Simulation summary

PBE run on orthorhombic ordered Ga₀.₅Al₀.₅P₀.₇₅As₀.₂₅ (space group Amm2) (remark: without LO-TO splitting) finished: highest Γ-point phonon frequency = 422 cm-1
HSE06 run on tetragonal ZrO₂ (space group P4₂/nmc), +3.6% uniaxial strain along [110], other dimensions held finished: calculated minimum direct band gap = 5.472 eV [experiment: ZrO2 (tetragonal, P42/nmc): smallest direct gap = 5.87 eV (film, nanostructure, 5 nm layers in Al2O3 nanolaminate, Al2O3 absorption subtracted, optical transmission and reflection)]
MACE-MPA-0 (machine-learned potential) run on orthorhombic Pb₃SnZr₂O₉ (space group Cmmm) finished: formation enthalpy = -2.20 eV per atom
PBE run on hexagonal Mn₃Al₉Si (space group P6₃/mmc) finished: net magnetic moment μ = 0.00 μ_B/atom
SevenNet-l3i5 (machine-learned potential) run on tetragonal LiScFe₂O₄ (space group P4/mmm) finished: average volume per atom = 11.4 A^3/atom
SevenNet-l3i5+D3(BJ) (machine-learned potential) run on monoclinic ordered Mg₀.₂₅Zn₀.₇₅O (space group Cm) finished: formation enthalpy = -1.77 eV per atom
WC run on SnReS₄, isolated sheet finished: calculated energy band gap = 0.00 eV
HSE06@PBE run on α-WO₃ (space group P4/nmm) finished: calculated minimum direct band gap = 2.235 eV [experiment: WO3 (P21/c): smallest direct gap = 3.5 eV (direct optical gap, photoelectrochemical)]
SevenNet-l3i5 (machine-learned potential) run on orthorhombic Nb₃ZrO₈ (space group Cmmm) finished: average volume per atom = 10.8 A^3/atom
r²SCAN run on monoclinic Zr₂NbWC₄ (space group C2/m), +1.2% uniaxial strain along [100] finished: largest Zr–ligand distance in the first coordination shell = 2.337 angstrom, mean transverse strain ε_trans = -0.280 %
PBEsol run on orthorhombic ordered Sn₀.₅Ge₀.₅O₂ (space group Cmmm), +4.5% uniaxial strain along [100], other dimensions held finished: calculated energy band gap = 0.42 eV
r²SCAN run on monoclinic BiNbTe₅ (space group Pm) (remark: doubtful: it includes the strain energy of another functional's geometry) finished: formation enthalpy = 0.02 eV per atom
PBE run on Sr4SSe3 (space group R-3m), -0.5% uniaxial strain along [11-20] (remark: doubtful) finished: electron effective mass = 0.40 m₀
LDA run on trigonal ordered HfS₁.₅Se₀.₅ (space group P3m1) finished: calculated minimum direct band gap = 1.178 eV
PBEsol run on monoclinic Ba₂LaAg₅S₆ (space group C2/m), -2.4% biaxial strain in the (001) plane finished: hole eff. mass (directional harmonic avg.) = 0.736 m₀, E_strained − E_unstrained = 9.228 meV per atom, mean in-plane stress σ_∥ (positive = tensile) = -2.727 GPa
SevenNet-0 (machine-learned potential) run on rhombohedral Al₂O₃ (space group R-3) finished: bulk modulus B_0 = 187 GPa [experiment: Al2O3 (trigonal, R-3c): bulk modulus = 253 GPa]
PET-OMAD-S (machine-learned potential) run on orthorhombic CuAlAsBr (space group I2₁2₁2₁), +1.6% biaxial strain in the (001) plane finished: average volume per atom = 23.5 A^3/atom
r²SCAN run on orthorhombic PbRuO₃ (space group Imma) finished: average volume per atom = 12.4 A^3/atom
r²SCAN run on trigonal TaWAl₁₀ (space group P312), +1.2% uniaxial strain along [11-20] finished: average volume per atom = 15.6 A^3/atom
PET-OMat-S (machine-learned potential) run on hexagonal ZrS (space group P6₃/mmc) finished: average volume per atom = 17.7 A^3/atom [experiment: ZrS (P4/nmm): volume = 19.88 Å³/atom (diffraction)]
PBE+U run on Cs2LiVO4 (space group Cmc21) (remark: doubtful) finished: hole eff. mass (directional harmonic avg.) = 5.629 m₀
AM05 run on monoclinic ScInSi₂O₇ (space group C2/c) (remark: doubtful: it includes the strain energy of another functional's geometry) finished: total energy with respect to the C2-ordered phase = 0.608 meV per atom
PBE run on β-Si₃N₄, -1% uniaxial strain along [1-100] finished: mean transverse strain ε_trans = 0.272 %
PBE run on In4As2NSb (space group Pm) finished: lattice constant a = 5.983 angstrom, length of lattice vector b = 4.212 angstrom, length of lattice vector c = 8.588 angstrom, density = 5.715 g cm⁻³, avg. NN distance r_NN = 2.464 angstrom, interaxial angle β in the conventional cell = 90.39 °